We ran PET-OMat-S (machine-learned potential) on InSSbSn (space group R3m, No. 160) and found that its E_f is -0.19 eV per atom.
We ran DFT-LDA on intermetallic Ir3Zn (space group P4/mmm, No. 123) and found that its N(E) within ~0.2 eV of EF is 0.690 states/eV per atom and its average electron speed at the Fermi level is 5.119 10⁵ m/s.
When TaRu5Si4 (space group P4/mmm) is calculated with HSE06 hybrid DFT, the computed energy gap is 0.00 eV.
When BaHfLaO6Sc (space group R3, No. 146) is calculated with r2SCAN meta-GGA, the orientationally averaged effective hole mass (harmonic average) is 2.139 m₀ and the highest Gamma-point phonon wavenumber of the calculated cell is 635.9 cm^-1.
When Cd3S2Te (space group I-4m2, No. 119) is calculated with Stillinger-Weber (force field), the volume per atom is 27.6 Å3/atom.
We ran r2SCAN meta-GGA on α-calcium fluoride (+3% (110) biaxial strain) and found that its ΔE vs. the undeformed cell is 10.83 meV per atom and its mean biaxial stress (tension positive) is 4.142 GPa.
When SrCa2AuN (strontium calcium gold nitride) (space group P4/mmm, No. 123) is calculated with LAK, the E_f is -0.77 eV per atom.
We ran PET-OMAD-S (machine-learned potential) on CaMgSb (space group I4/mmm) and found that its E_f is -0.77 eV per atom.
When Al2Li2Se3Te (space group C2, No. 5) is calculated with DFT (PBEsol), the computed smallest direct gap is 2.538 eV.
When intermetallic InCuSn (space group F-43m, No. 216) is calculated with HSE06 hybrid DFT, the E_f is -0.02 eV per atom.
We ran r2SCAN meta-GGA on AlPt2SiSr (space group I-4m2, No. 119) (with the lattice vectors of SrPt2GaAl) and found that its c-axis resistivity–mean free path product is 35.52 10⁻¹⁶ Ω m².
When Ag4LiI5 (silver lithium iodide) (space group R-3m, No. 166) is calculated with GFN1-xTB (tight binding), the volume per atom is 28.3 Å3/atom.
We ran AM05 on Cu2HgSiS4 (space group Pc) (+4.5% shear strain between [001] and [010]) and found that its computed energy gap is 0.65 eV.
When Cs2AgBr (space group R3m) is calculated with MACE-MPA-0 (machine-learned potential) (remark: without LO-TO splitting), the highest Γ-point phonon frequency is 64 cm^-1.
We ran PET-OMAD-S (machine-learned potential) on BiNY2 (space group P4/nmm, No. 129) and found that its second-order elastic constant C44 is 20.61 GPa and its Poisson's ratio (Voigt–Reuss–Hill average) is 0.331.
When RbCuS (rubidium copper sulfide) (space group Cmcm, No. 63) is calculated with r2SCAN meta-GGA, the total energy with respect to the I4/mmm structure is -19.59 meV per atom.
We ran r2SCAN meta-GGA on intermetallic RhCu2Ga (space group P4/mmm, No. 123) (+2% [110] uniaxial strain) and found that its N(E) within ~0.2 eV of EF is 0.225 states/eV per atom, its average electron speed at the Fermi level is 6.810 10⁵ m/s, its ΔE vs. the undeformed cell is 3.798 meV per atom and its longitudinal stress in uniaxial tension (+) or compression (−) is 4.577 GPa.
When Cr8Al3B (chromium aluminum boride) (space group P422, No. 89) (with the lattice vectors of W8Al3B) is calculated with DFT-LDA, the N(E) within ~0.4 eV of EF is 0.883 states/eV per atom.
When AuCoP (gold cobalt phosphide) (space group F-43m, No. 216) is calculated with DFT (PBEsol), the bulk elastic modulus is 162 GPa.
We ran r2SCAN+rVV10 on AsCuFSr (space group P4/nmm, No. 129) (shear strain of +1.12% between the [100] and [001] directions) and found that its N(E) within ~0.2 eV of EF is 0.352 states/eV per atom, its ΔE vs. the undeformed cell is 0.316 meV per atom and its shear stress is 0.507 GPa.
We ran r2SCAN+D3(BJ) on LiZn2AlSe4 (lithium zinc aluminum selenide) (space group I-4, No. 82) and found that its min. optical phonon freq. at Γ (imag. as negative) is 75.66 cm^-1, its relative permittivity εr (electronic contribution, averaged over directions) is 5.470, its orientationally averaged refractive index in the long-wavelength limit is 2.339 and its double refraction (ne − no) is -0.005.
When CdRhPdZn (space group F-43m) is calculated with r2SCAN meta-GGA, the volume per atom is 15.1 Å3/atom.
We ran DFT (PBEsol) on BN3Sr3 (space group P4/mmm, No. 123) (remark: without LO-TO splitting) and found that its highest Γ-point phonon frequency is 1669 cm^-1.
In experiments on unstrained ZnSiP2 (I-42d), the highest zone-centre phonon is 494 cm⁻¹ (optical phonon spectroscopy). When chalcopyrite ZnSiP2 (space group I-42d) (-1% uniaxial strain along [110]) is calculated with DFT (PBEsol) (remark: without LO-TO splitting), the highest Γ-point phonon frequency is 486 cm^-1.